{"compound": "ordered NiSi0.75Ge0.25", "space_group": "Pm, #6", "system": "+3% [100] uniaxial strain", "method": "PET-MAD-S 1.6 (machine-learned potential)", "cell volume per atom [Å^3/atom]": 12}
{"compound": "Ba2 O5 Sb2", "space_group": "P2_1/c, #14", "system": "-1% (001) biaxial strain", "method": "CHGNet 0.3.0 (machine-learned potential)", "cell volume per atom [Å^3/atom]": 19}
{"compound": "MoReS2Se2", "space_group": "P-6m2", "system": "+1% uniaxial strain along [1-100]", "method": "PBE+D3(BJ)+SOC", "cell volume per atom [Å^3/atom]": 18}
{"compound": "nickel disilicide", "space_group": "Fm-3m, #225", "method": "vdW-DF-cx", "cell volume per atom [Å^3/atom]": 13, "lab value": "volume = 13.17 Å³/atom (diffraction)"}
{"compound": "normal spinel zinc orthostannate", "space_group": "Fd-3m, #227", "method": "PBE", "cell volume per atom [Å^3/atom]": 12}
{"compound": "Ag1 As1 Br4", "space_group": "C2/m, #12", "method": "vdW-DF-cx", "cell volume per atom [Å^3/atom]": 28}
{"compound": "Al6 Cu1 Rh1", "space_group": "P-6m2, #187", "system": "at p = 2.5 GPa", "method": "LAK", "cell volume per atom [Å^3/atom]": 15}
{"compound": "Ti", "space_group": "Fm-3m", "method": "LDA", "cell volume per atom [Å^3/atom]": 16, "lab value": "Ti (P63/mmc): volume = 17.66 Å³/atom (diffraction)"}
{"compound": "Nb2O5", "space_group": "Pmmn", "system": "+1.5% biaxial strain in the (010) plane", "method": "LDA", "cell volume per atom [Å^3/atom]": 14, "lab value": "unstrained Nb2O5 (C2/c): volume = 11.91 Å³/atom (diffraction)"}
{"compound": "Al1 C1 Nb1 Ti1", "space_group": "P-3m1, #164", "method": "PBEsol", "cell volume per atom [Å^3/atom]": 14}
{"compound": "HfSnO4", "space_group": "P21212", "method": "PBEsol", "cell volume per atom [Å^3/atom]": 12}
{"compound": "PdN6H12O4", "space_group": "C2/m", "method": "r2SCAN+rVV10", "cell volume per atom [Å^3/atom]": 9}
{"compound": "titanium dioxide", "space_group": "Pca2_1, #29", "system": "at p = 7.5 GPa", "method": "Buckingham (force field)", "remark": "doubtful: this method may have relaxed the cell to another structure than the given one", "cell volume per atom [Å^3/atom]": 9, "lab value": "TiO2 (P42/mnm) at ambient pressure: volume = 10.39 Å³/atom (300 K, diffraction)"}
{"compound": "C5 Si4 Zr1", "space_group": "I-4, #82", "method": "SevenNet-l3i5 (machine-learned potential)", "cell volume per atom [Å^3/atom]": 11}
{"compound": "Ga1 In1 N3 Sc1", "space_group": "C2/c, #15", "method": "r2SCAN", "cell volume per atom [Å^3/atom]": 11}
{"compound": "Ba2 O9 Sr1 Ti3", "space_group": "Pmm2, #25", "system": "-2.4% [001] uniaxial strain", "method": "PBE", "cell volume per atom [Å^3/atom]": 13}
{"compound": "Cu1 In2 P1 S2", "space_group": "I-4m2, #119", "system": "at p = 6 GPa", "method": "PET-OMat-S (machine-learned potential)", "cell volume per atom [Å^3/atom]": 21}
{"compound": "MoSSe", "space_group": "P-6m2", "system": "-1% uniaxial strain along [11-20]", "method": "GFN1-xTB (tight binding)", "cell volume per atom [Å^3/atom]": 19}
{"compound": "C2 Ta1 Zr1", "space_group": "R-3m, #166", "system": "-1% [0001] uniaxial strain", "method": "PBEsol", "cell volume per atom [Å^3/atom]": 12}
{"compound": "Ta1 Te8 V1", "space_group": "P422, #89", "system": "+1.2% (110) biaxial strain", "method": "PBE", "cell volume per atom [Å^3/atom]": 30}
{"compound": "Co1 Ni1 Pt1 Si6", "space_group": "I4mm, #107", "method": "PBE", "cell volume per atom [Å^3/atom]": 14}
{"compound": "Co3 Ge1 Pt1 Si3", "space_group": "R3, #146", "system": "-1.2% (0001) biaxial strain", "method": "PBE", "cell volume per atom [Å^3/atom]": 12}
{"compound": "Al2 O6 Pb1 Zr1", "space_group": "P4/mmm, #123", "method": "PBE", "cell volume per atom [Å^3/atom]": 10}
{"compound": "C4 Cr1 Mo1 W2", "space_group": "Pmm2, #25", "system": "ordering with Pmm2 symmetry, 67% of pairs unlike", "method": "PBEsol", "cell volume per atom [Å^3/atom]": 10}